BiGdTe3 (space group R3m)
functional: r2SCAN
highest magnetic moment on any atom: 7.03 Bohr magnetons
volume magnetization μ0M: 0.00 T
energy change from FM to the most stable non-FM ordering: -1 meV per magnetic atom

(110) Bi3InO7 surface (space group C2221)
functional: r2SCAN
remark: perhaps lowered by a distortion
surface energy σ: 0.5 J/m²

AgCa (space group Pm-3m), neutral vacant calcium site
functional: r2SCAN
net moment change per monovacancy (ΔM_vac): 0.00 Bohr magnetons

CuK2O4Ta (space group P4/mmm)
functional: r2SCAN
bulk elastic modulus: 126 GPa

claudetite I (arsenic(III) oxide)
functional: TASK
calculated Eg: 5.0 eV
measured: band gap = 4.0 eV (monoclinic)

Mg2N3P (space group Cc)
functional: HSE06
calculated Eg (direct): 4.80 eV

CaMg3Zn12S16 (space group I-43m), (100) surface
functional: r2SCAN
surface energy σ: 1.2 J/m²

SSe3Zr3 (space group Cm)
functional: r²SCAN+rVV10
calculated density: 5.91 g/cc
ΔE vs. competing phases: 94 meV/atom
cohesive energy per atom: 5.76 eV atom⁻¹
DOS(EF): 0.48 per eV per atom

BiInSe3 (space group R3m)
functional: HSE06
calculated Eg: 1.1 eV
measured: BiInSe3 (alloy, R-3m): band gap = 0.85 eV (film, optical)

Na2CeO3 (space group C2/c)
functional: r2SCAN
E_form: -2.7 eV atom⁻¹

Al2BiP (space group I-42d), zinc interstitial
functional: the study of a defect (r²SCAN+rVV10, against HSE06's band edges)
energy of formation of the defect with the Fermi energy at the gap centre, in the growth limit that favours it: 1.80 eV
interstitial formation energy at mid-gap (elemental reference): 1.80 eV

Ag5RbSe3 (space group P4/nbm)
functional: r2SCAN
E_form: -0.4 eV atom⁻¹